Computed values

formula; symmetry; system; theory; remark; result; lab value
AlSCl; P3m1; +1.5% uniaxial strain along [1-100]; PET-OMAD-S+D3(BJ) (machine-learned potential); -; "elastic strain energy 1.218 meV atom⁻¹; longitudinal stress in uniaxial tension (+) or compression (−) 1.215 GPa"; -
Bi4O7; P-1; -1.5% biaxial strain in the (100) plane; DFT-PBEsol; doubtful; "mean clamped-ion dielectric constant 7.251; long-wavelength index of refraction (isotropic average) 2.693"; -
NiSi; Pmmn; +4.5% shear strain between [010] and [100]; DFT (LDA); without LO-TO splitting; highest phonon wavenumber at q = 0 (without LO–TO splitting) 434 cm⁻¹; NiSi (Pnma): highest zone-centre phonon = 398 cm⁻¹ (film, Raman scattering at room temperature)
Sc3Ru2Si; P4/mmm; -; optB88-vdW; -; near-Fermi-level density of states (DOS, window half-width ≈ 0.2 eV) 0.378 states/eV per atom; -
Pb5SiC2; R3m; -; DFT (LDA); -; volume per atom 23.2 Å³/atom; -
Ba2Mg2O2SeTe; P3m1; -; r2SCAN+D3(BJ); -; "lowest optical phonon frequency at Γ (imaginary shown as negative) 50.26 cm⁻¹; mean clamped-ion dielectric constant 4.268; long-wavelength index of refraction (isotropic average) 2.066; optical birefringence (extraordinary minus ordinary) -0.116"; -
Nb4AsP3; Cm; -; DFT-PBEsol; -; formation energy -1.02 eV atom⁻¹; -
WIrRh2; Cmcm; -; DFT (r2SCAN); -; volume per atom 14.2 Å³/atom; -